DFT results

PET-MAD-S 1.6 (machine-learned potential) gives potassium chloropalladite (K2PdCl4) (space group P4/mmm, No. 123) a volume of 29.1 Å³/atom. In the lab, it shows a volume of 28.77 Å³/atom (diffraction). PBEsol+D3(BJ) gives beta-anhydrous magnesium chloride a volume of 20.7 Å³/atom. In the lab, it shows a volume of 22.68 Å³/atom (diffraction).